Q: What does evGW@r2SCAN give for 2H-WSe2 (P63/mmc) (+4.5% biaxial strain in the (0001) plane, other dimensions held)?
A: The calculated smallest direct gap is 1.577 eV.
In experiments on unstrained WSe2 (2H, P63/mmc), the smallest direct gap is 1.78 eV (single crystal, 117 K, A exciton series limit, n = 2 to 5, thickness above 200 nm, exciton absorption series).

Task: estimate the optB88-vdW result for ordered Ga0.5Al0.5N (R3m) ((10-10)-plane biaxial strain: +2%, cell clamped out of plane).
Answer: calculated smallest direct gap 2.291 eV

Task: estimate the v2-sregTM result for Ag2Cu2TiS4 (I-42m).
Answer: calculated smallest direct gap 1.849 eV

Task: estimate the vdW-DF2 result for Ta2O5 (Cmmm).
Answer: calculated smallest direct gap 2.701 eV
In the lab, Ta2O5 (Amm2) shows a band gap of 4.0 eV (powder, diffuse reflectance).

Task: estimate the evGW0@r2SCAN result for Ga2AlPAs2 (P3m1).
Answer: calculated smallest direct gap 2.244 eV

Task: estimate the DD-r2SCANH+SOC result for CaMgPCl (R-3m).
Answer: calculated smallest direct gap 4.310 eV

Q: What does DFT-LDA give for Sn3O4 (P21/c)?
A: The calculated smallest direct gap is 2.201 eV.

Task: estimate the HSEsol result for MgZn5O6 (P-3m1).
Answer: calculated smallest direct gap 3.114 eV

Task: estimate the r2SCAN-L result for ordered Zr0.5Ti0.5Br4 (P2).
Answer: calculated smallest direct gap 2.079 eV

Q: What does GGA-PBEsol give for RbAuS (Cmcm)?
A: The calculated smallest direct gap is 2.070 eV.

Task: estimate the r2SCAN-L result for MgZn2O3 (I4/mmm) (+2.25% (001) biaxial strain).
Answer: calculated smallest direct gap 2.783 eV
As measured, MgZn2O3 (alloy, P63mc) has a band gap of 3.99 eV (film, optical transmission).

Q: What does HSE give for BaSr5SSe3Te2 (Cm)?
A: The calculated smallest direct gap is 2.734 eV.

Task: estimate the GW (G0W0 from r2SCAN) result for Rb2RuO2Cl4 (I4/mmm) (on the lattice of Cs2RuO2Cl4).
Answer: calculated smallest direct gap 4.464 eV

Q: What does HSE give for LiInAs (P-3m1) (at the lattice parameters of LiInP)?
A: The calculated smallest direct gap is 1.135 eV.

Q: What does HISS give for K2SO4 (I4/mmm)?
A: The calculated smallest direct gap is 3.655 eV.

Q: What does HSE give for CsNaLiTaS4 (I-4) (at 2 GPa)?
A: The calculated smallest direct gap is 3.613 eV.